{"formula": "InO", "sg": "Pbca", "xc": "r²SCAN", "shear modulus [GPa]": 23, "Young's modulus E [GPa]": 57}
{"formula": "BeSiP2", "sg": "I-42d", "case": "(211) surface", "xc": "r²SCAN", "E_surf [J/m^2]": 1.28}
{"formula": "In2PbSn2", "sg": "Cmcm", "xc": "r²SCAN", "total magnetic moment per atom [μB/atom]": 0.00}
{"formula": "NaPb2LaSnSe5", "sg": "R3m", "xc": "r²SCAN", "E_f [eV/atom]": -1.15}
{"formula": "TiV2C3", "sg": "P-3m1", "case": "(01-12)-oriented surface", "xc": "GGA-PBEsol", "work function [eV]": 4.15}
{"formula": "CuSbTe2", "sg": "P3m1", "xc": "r²SCAN", "bulk modulus K [GPa]": 54}
{"formula": "Rb2RuNOF5", "sg": "I4mm", "xc": "the Bethe-Salpeter equation for an X-ray absorption spectrum (on r2SCAN's bands)", "BSE absorption cross-section at the first O K-edge peak [Mb]": 6.48}
{"formula": "Zr3Os2AuSb3", "sg": "Imm2", "case": "(051)-oriented surface", "xc": "GGA-PBEsol", "remark": "may be polar", "E_surf [J/m^2]": 1.67}
{"formula": "CaB2", "sg": "P6/mmm", "case": "(21-30) surface", "xc": "r²SCAN", "E_surf [J/m^2]": 0.99}
{"formula": "MgBeSi2As4", "sg": "I-42m", "case": "temperature: 300, mass of: Be, mass: 28.0", "xc": "Boltzmann equation in PET-MAD, on a structure that the potential relaxed and DFT didn't, with Be's mass set to 28", "off-diagonal share of the phonon thermal conductivity at 300 K (BTE, machine-learned force field, mass of one atomic species changed) [%]": 0.31, "relative contribution of four-phonon processes to the scattering of heat-carrying modes at 300 K, from the Boltzmann transport equation with a machine-learned potential and one element's atomic mass modified [%]": 11.0, "Λ_50 at 300 K (phonon BTE, MLIP, mass of one element changed) [nm]": 269.5, "lattice thermal conductivity along the a axis at 300 K from the Boltzmann transport equation using a machine learning interatomic potential, with the mass of one element altered [W/mK]": 41.06, "κ_ph,b (300 K, BTE with an ML potential, modified mass for one atomic species) [W/mK]": 41.06, "phonon thermal conductivity in the c direction at 300 K from the Boltzmann transport equation using a machine-learned interatomic potential, with one element's mass altered [W/mK]": 34.26}
{"formula": "Rb4CuCdSnSb", "sg": "Pmma", "xc": "r²SCAN", "calculated density [g/cc]": 4.02, "E_hull (compound itself excluded from the hull) [meV per atom]": 46, "energy of cohesion [eV/atom]": 2.05}
{"formula": "Li2CuSi2", "sg": "I4_1/amd", "case": "spin-orbit: if heavy", "xc": "isotropic Eliashberg theory in r2SCAN", "r2SCAN superconducting transition temperature from isotropic Eliashberg theory including any spin-orbit correction [K]": 0.0}
{"formula": "BaAg2", "sg": "P6/mmm", "xc": "r2SCAN+rVV10", "volume [Å3/atom]": 29.0, "experiment": "BaAg2 (Imma): volume 28.16 Å³/atom (diffraction)"}
{"formula": "Pb7Sb2F20", "sg": "Imm2", "xc": "r2SCAN+rVV10", "E_f [eV/atom]": -2.56}
{"formula": "Be5GeAs2Se4", "sg": "P-4m2", "xc": "a fit to the RPA's screening (on r2SCAN's bands)", "inverse screening length [Å⁻¹]": 1.25}
{"formula": "Zn2SnGeP4", "sg": "I-4", "case": "temperature: 300", "xc": "r2SCAN+rVV10", "lattice thermal conductivity along the c axis at 300 K (BTE, r2SCAN) [W/mK]": 33.84}